We ran MVS on PtS2 (P63mc) (lattice parameters set to PbS2 values) and found that its orientationally averaged effective hole mass (harmonic average) is 1.040 m₀.

We ran r²SCAN on Zr3ReAl3Si2 (P-62m) (+3% uniaxial strain along [0001]) and found that its unit-cell parameter a is 6.546 Å, its c is 4.234 Å, its ρ is 6.308 g/cm³, its mean NN distance is 2.654 Å, its minimum first-shell distance around Si is 2.562 Å and its longest Si bond length in the first coordination shell is 2.874 Å.

When ZrGeO4 (Pmmm) is calculated with SevenNet-0 (machine-learned potential), the softest optical mode frequency at q = 0 (negative if unstable) is -59.16 cm-1.

We ran r²SCAN on ZnHfNbC (P2/m) and found that its average DOS within approximately ±0.2 eV of the Fermi level is 0.493 states/eV per atom, its modulus of rigidity (Hill average) is 61.44 GPa, its Hill Young's modulus EH is 161.8 GPa, its Poisson's ratio (Voigt–Reuss–Hill average) is 0.317, its polycrystalline longitudinal elastic wave velocity vl is 4.904 km s⁻¹ and its shear sound speed (polycrystalline) is 2.540 km s⁻¹.

When C9H3Cl2NO2S (C2/c) (under 4.5 GPa) is calculated with PET-OMAD-S+D3(BJ) (machine-learned potential), the average volume per atom is 10.4 A^3/atom. In the lab, C9H3Cl2NO2S (C2/c) at ambient pressure shows a volume of 13.11 Å³/atom (120 K, diffraction).

We ran r²SCAN on Ba2RhAu (R3m) and found that its ΔHf is -0.45 eV/atom.

We ran PBEsol on B1 ScN and found that its average DOS within approximately ±0.2 eV of the Fermi level is 0.030 states/eV per atom.

We ran mBEEF on KC2N2I (C2/m) (+2% [010] uniaxial strain) and found that its longitudinal stress in uniaxial tension (+) or compression (−) is 0.173 GPa.